DFT results

According to DFT-r2SCAN, MoSe3 (Imma) has a calculated band gap of 0.00 eV.
At the DFT-HSE06 level, monoclinic Ti$_6$C$_3$S$_2$ (C2/m) (biaxial ε$_∥$ = -1%, (100) plane) shows a calculated band gap of 0.00 eV.
According to vdW-DF2, Sb2In2Se3Te3 (R3m) (on the lattice of Sb2As2Se3Te3) has a calculated band gap of 0.00 eV.
At the B3PW91 level, trigonal In$_4$Ga$_2$Se$_5$S (P3m1) (-2.4% uniaxial deformation along [1-100]) shows a calculated band gap of 1.72 eV.
According to MS1, N (C2221) (at 0.5 GPa) has a calculated band gap of 7.99 eV. In experiments on N2 (Pa-3), the optical gap is 8.5 eV (film, 6 K, VUV absorption).
According to DFT-HSE06, monoclinic Fe$_4$Pt$_3$Mn (C2/m) has a calculated band gap of 0.00 eV.
According to DFT-HSE06, rhombohedral In$_4$Al$_3$P$_5$As$_2$ (R3m) (at 6 GPa) has a calculated band gap of 1.64 eV.
At the HSE06+D3 level, I3F (Cmc21) shows a calculated band gap of 2.15 eV.
At the vdW-DF-C09 level, rhombohedral Pd$_4$AsN$_7$ (R3) shows a calculated band gap of 0.00 eV.
According to N12-SX, NiSi (Pmmn) has a calculated band gap of 0.00 eV. When NiSi (Pnma) is measured, the band gap is 0 eV (a metal, no gap).
According to rMS-RPBEl, tetragonal LaY$_2$Co$_2$B$_2$O$_3$ (I4/mmm) (biaxial ε$_∥$ = +0.5%, (001) plane) has a calculated band gap of 0.00 eV.
According to HSEsol, Pu4SeS3 (Pm-3m) has a calculated band gap of 0.00 eV.
According to DFT (LDA), hexagonal MoReS$_2$Te$_2$ (P-6m2) has a calculated band gap of 0.00 eV.
At the DFT-PBEsol level, tetragonal ThCuPO (P4/nmm) (biaxial ε$_∥$ = -1%, (110) plane) shows a calculated band gap of 0.00 eV.
At the DFT-r2SCAN level, monoclinic Zr$_2$Ti$_2$Si$_3$GeTe$_4$ (Cc) shows a calculated band gap of 0.00 eV.
At the DFT-r2SCAN level, TiWNiAl5 (P2) (+3% uniaxial strain along [010], other dimensions held) shows a calculated band gap of 0.00 eV.